Computed values

PET-MAD-S 1.6 (machine-learned potential) predicts that monoclinic YLuLi2Se4 [P2/m] has a cell volume per atom of 23 A^3/atom.
r²SCAN+SOC gives half-Heusler PtTiGe [F-43m] a cell volume per atom of 17 A^3/atom.
OFR2 predicts that trigonal ordered W0.5Mo0.5SiC2 [P3m1] (+2% uniaxial strain along [0001]) has a cell volume per atom of 12 A^3/atom.
GAM predicts that monoclinic ordered CaMg2Te0.5S2.5 [C2/m] has a cell volume per atom of 22 A^3/atom.
DFT (LDA) predicts that trigonal GaYMgGe2 [P3m1] has a cell volume per atom of 21 A^3/atom.
rVV10 predicts that rhombohedral ZrIn2N2 [R-3m] has a cell volume per atom of 18 A^3/atom.
DFT-PBEsol predicts that YGaOSe2 [P4/nmm] has a cell volume per atom of 19 A^3/atom.
DFT-PBEsol gives MgBeZn4S6 [P3m1] a cell volume per atom of 19 A^3/atom.
rVV10 predicts that trigonal WTiSSe3 [P3m1] has a cell volume per atom of 21 A^3/atom.
rev-vdW-DF2 gives tetragonal ZrCs2Br5I [I4mm] (+0.8% biaxial strain in the (100) plane) a cell volume per atom of 38 A^3/atom.
PET-OMat-S (machine-learned potential) predicts that AuGaSe2 [P42/m] (+2% biaxial strain in the (110) plane) has a cell volume per atom of 35 A^3/atom.
Measurements on unstrained Nb2PbO6 (R3m) find a volume of 13.62 Å³/atom (diffraction). DFT-r2SCAN gives monoclinic Nb2PbO6 [C2/m] (-1.5% biaxial strain in the (001) plane) a cell volume per atom of 15 A^3/atom.